Simulation summary

Formula  Symmetry  System  Theory  Remark  Result  lab value
Zr2CdB3  P-3m1  -  r2SCAN  -  shear modulus 88 GPa; Young's modulus 220 GPa  -
Ca9ReO9  P4/nmm  -  PBEsol  -  volume 14 Å³/atom  -
Ca₄AgTe₅  I4/m, tetragonal  -  r2SCAN  -  volume 31 Å³/atom  -
CsAlGeO₄  Pna2₁, orthorhombic  -  r2SCAN  -  total magnetic moment per atom 0.0 μ_B/atom  -
Ti₂Cu₂P₃(10-10) slab  P6₃/mmc, hexagonal  -  r2SCAN  -  vacuum work function 4.6 eV  -
SrCa₂SiO₅  I4/mcm, tetragonal  -  r2SCAN  -  formation energy -3.3 eV atom⁻¹  -
NbC  P2/m, monoclinic  no spin  r2SCAN  -  volume 11 Å³/atom  NbC (Fm-3m): volume 11.16 Å³/atom (diffraction)
Ta  P6/mmm, hexagonal  -  r2SCAN  the magnetic order is undecided  max. atomic moment 0.07 μ_B; magnetization 0.02 T; absolute value of the spin polarization at EF 6 %; FM stabilisation energy against the most favourable competing order 0.0 meV per magnetic atom  -